Calculated properties

[r2SCAN+rVV10] Ba₃BiO₅ in P4/m: magnetic moment = 0.00 μB/atom
[HSE06] KBa₇Cu₄(AsO₄)₇(SO₄) in Pm: formation energy = -1.92 eV/atom
[r2SCAN+rVV10] BaB₆ (barium hexaboride) in Pm3̄m: volume = 11.1 A^3/atom; vs experimental value: volume = 11.11 Å³/atom (diffraction)
[r2SCAN] Rh5CuIn4Ga2 in Pmmn, (001) surface (remark: on the second side of (001), nearest to Rh): r²SCAN barrier height E_b for dissociative chemisorption of gaseous H₂ = 0.11 eV
[r2SCAN] Mg25Al2O28 in R-3m: shear elastic modulus = 128 GPa, elastic modulus = 306 GPa
[r2SCAN] BaIrSi3 in I4mm: formation energy = -0.56 eV/atom
[r2SCAN] Hf5CuSn3 in P63/mcm, (10-10) surface: vacuum work function = 4.36 eV
[PBEsol] Fe₈SnSe₁₈ in C2/c: volume = 16.9 A^3/atom